{"compound": "NiSi", "space_group": "Fm-3m", "experimental value": "NiSi (Pnma): volume = 12.10 Å³/atom (diffraction)", "method": "DFT (LDA)", "average volume per atom [A^3/atom]": 12.5}
{"compound": "In₄Se₃S", "space_group": "No. 160", "system": "(0001)-plane biaxial strain: -0.8%", "method": "r²SCAN+D3(BJ)", "directional harmonic mean hole mass ⟨1/mh*⟩⁻¹ [m₀]": 0.204}